DFT results

In experiments on GeS2 (I-42d), the volume is 22.88 Å³/atom (diffraction). GeS2-II was studied in r²SCAN+rVV10, where its mean atomic volume equals 23 Å3/atom.

Within r²SCAN, Sn3Sb2Te2 [R-3m] is found to have a mean atomic volume of 30 Å3/atom.

Within HSE06, ordered In0.5Al0.5Sb [I-42d] is found to have a mean atomic volume of 32 Å3/atom.

In the lab, CaMgSi (Pnma) shows a volume of 22.93 Å³/atom (296 K, diffraction). Within r²SCAN, CaMgSi [Pnma] is found to have a mean atomic volume of 23 Å3/atom.

Within HSE06, Pb2ZrO4 [Ccce] is found to have a mean atomic volume of 18 Å3/atom.

As measured, MgSiP2 (I-42d) has a volume of 20.65 Å³/atom (diffraction). chalcopyrite MgSiP2 [I-42d] was studied in r²SCAN, where its mean atomic volume equals 21 Å3/atom.

Nb2CSb [R3m] was studied in rev-vdW-DF2, where its mean atomic volume equals 16 Å3/atom.

Within r²SCAN, Heusler Ru2MnGe is found to have a mean atomic volume of 13 Å3/atom.

Within r²SCAN+rVV10, Na2MgSiS4 [C2/c] is found to have a mean atomic volume of 22 Å3/atom.

La2SnTe [P4/mmm] was studied in r²SCAN, where its mean atomic volume equals 35 Å3/atom.

Cu2MgO4 [Pbcm] was studied in r²SCAN, where its mean atomic volume equals 10 Å3/atom.

Within HSEsol, Zr8Ir5Ag3Sn6Sb2 [I-43m] is found to have a mean atomic volume of 21 Å3/atom.

Au3Cd2In [P2/c] was studied in r²SCAN, where its mean atomic volume equals 19 Å3/atom.

ErFe2B2C [I4/mmm] was studied in r²SCAN, where its mean atomic volume equals 11 Å3/atom.

Within r²SCAN+rVV10, LuSc5Au6Sb8 [R3m] is found to have a mean atomic volume of 24 Å3/atom.

Within PBEsol, SrGe3Si4 [R-3m] is found to have a mean atomic volume of 22 Å3/atom.

Within r²SCAN, Ag7O8(SO4) [F-43m] is found to have a mean atomic volume of 12 Å3/atom.

Within r²SCAN, Mg12Ti3CO13N [P3m1] is found to have a mean atomic volume of 9 Å3/atom.

Within vdW-DF-cx, Sr2LaN2 [R-3m] is found to have a mean atomic volume of 24 Å3/atom.

Within r²SCAN, ThMgSbN [P4/nmm] is found to have a mean atomic volume of 22 Å3/atom.

Within r²SCAN+rVV10, TaZn2 [Fd-3m] is found to have a mean atomic volume of 14 Å3/atom.

Within PBEsol, Li2Si13C13 [R3m] is found to have a mean atomic volume of 11 Å3/atom.

Cu2SiO3 [Cmcm] was studied in HSE06, where its mean atomic volume equals 21 Å3/atom.

BeGa2O4 [I-42d] was studied in r²SCAN, where its mean atomic volume equals 10 Å3/atom.

Within r²SCAN+D4, CdGeTe3 [R3m] is found to have a mean atomic volume of 28 Å3/atom.

As measured, Ag2Te (P21/c) has a volume of 22.58 Å³/atom (295 K, diffraction). Ag2Te [P-3m1] was studied in rev-vdW-DF2, where its mean atomic volume equals 23 Å3/atom.

Within r²SCAN+rVV10, KBa2Ag3Te6 [Pmmn] is found to have a mean atomic volume of 31 Å3/atom.

Na2Ga3N3H2 [R3m] was studied in HSE06, where its mean atomic volume equals 12 Å3/atom.

Ir3Ge2Te [P212121] (NSP calculation) was studied in r²SCAN+rVV10, where its mean atomic volume equals 17 Å3/atom.

Within rev-vdW-DF2, AlTa4Te4 [Pbam] is found to have a mean atomic volume of 26 Å3/atom.

Measurements on Ca2Mn3O8 (C2/m) find a volume of 11.53 Å³/atom (diffraction). Within HSE06, Ca2Mn3O8 [R-3m] is found to have a mean atomic volume of 12 Å3/atom.

Within HSE06, Ca3Sb2 [P312] is found to have a mean atomic volume of 33 Å3/atom.